Calculations on B1 magnesium oxide (under 1.5 GPa pressure) with rigid-ion Morse (force field) yield an average volume per atom of 9.4 Å^3/atom. In experiments on MgO (Fm-3m) at ambient pressure, the volume is 9.35 Å³/atom (300 K, diffraction).
Calculations on SnPtS4 [P2/m] with PET-OMAD-S+D3(BJ) (machine-learned potential) yield an average volume per atom of 18.5 Å^3/atom.
Calculations on NbWO5 [I4mm] with MACE-MPA-0 (machine-learned potential) yield an average volume per atom of 19.2 Å^3/atom.
Calculations on MoTaSi2 [R-3m] with PET-MAD-S 1.6 (machine-learned potential) yield an average volume per atom of 16.2 Å^3/atom.
With PBE, we obtain for chalcopyrite copper indium diselenide [I-42d] (uniaxial strain ∥ [110]: +3%) an average volume per atom of 25.7 Å^3/atom. When unstrained CuInSe2 (I-42d) is measured, the volume is 24.30 Å³/atom (293 K, diffraction).
With PET-MAD-S 1.6 (machine-learned potential), we obtain for LiAsSe2 [C2/m] (started as C2/m) an average volume per atom of 22.4 Å^3/atom. In experiments on LiAsSe2 (Cc), the volume is 21.74 Å³/atom (100 K, diffraction).
With PBE, we obtain for Ru2TiAl3 [Pmmm] an average volume per atom of 14.5 Å^3/atom.
With PBE, we obtain for MnCoPd2 [Pmmm] (-1.2% isotropic strain within the (100) plane) an average volume per atom of 13.9 Å^3/atom.
Calculations on AgNaS [Cmcm] with PBEsol yield an average volume per atom of 20.6 Å^3/atom.
With r2SCAN, we obtain for ordered Cd0.2Zn0.8S [P3m1] (-2% isotropic strain within the (0001) plane) an average volume per atom of 20.1 Å^3/atom.
Calculations on ordered Ge0.75Si0.25 [P3m1] (+1.5% isotropic strain within the (0001) plane) with GFN1-xTB (tight binding) yield an average volume per atom of 24.2 Å^3/atom.
Calculations on Hf5Zr2N7 [C2/m] (under 9 GPa pressure) with PBE yield an average volume per atom of 11.4 Å^3/atom.
Calculations on CoAg2Al5 [P-3m1] (uniaxial strain ∥ [0001]: +0.8%) with PBE yield an average volume per atom of 15.7 Å^3/atom.
With SevenNet-0 (machine-learned potential), we obtain for Cu2TlSe2O10 [C2/m] (remark: doubtful: it relaxed to a cell whose proportions differ from the given one's by over 8%) an average volume per atom of 17.0 Å^3/atom.
With PBEsol, we obtain for tetragonal palladium oxide [P42/mmc] an average volume per atom of 12.3 Å^3/atom. Experiment gives it a volume of 12.23 Å³/atom (diffraction).
With PBE, we obtain for OsGe [P213] (+1.6% isotropic strain within the (111) plane) an average volume per atom of 15.5 Å^3/atom.
Calculations on SnP3 [R-3m] with PBE yield an average volume per atom of 21.6 Å^3/atom. When it is measured, the volume is 20.65 Å³/atom (diffraction).
Calculations on MgZn2S3 [P3m1] with TPSS yield an average volume per atom of 20.9 Å^3/atom.
With GFN1-xTB (tight binding), we obtain for Ge2Si [Imm2] (at 2 GPa) an average volume per atom of 22.9 Å^3/atom.
Calculations on B3 zinc oxide with vdW-DF-C09 yield an average volume per atom of 11.8 Å^3/atom. As measured, ZnO (P63mc) has a volume of 11.90 Å³/atom (298 K, diffraction).
With PET-OMAD-S (machine-learned potential), we obtain for VMo4 [Fmmm] an average volume per atom of 14.9 Å^3/atom.
With r²SCAN+rVV10, we obtain for β′-AgCd an average volume per atom of 18.4 Å^3/atom. When it is measured, the volume is 18.46 Å³/atom (diffraction).
With PBEsol, we obtain for AgGeF6 [P-1] an average volume per atom of 13.3 Å^3/atom.
Calculations on InAl2GaPAs3 [Pm] with PET-OMAD-S+D3(BJ) (machine-learned potential) yield an average volume per atom of 22.7 Å^3/atom.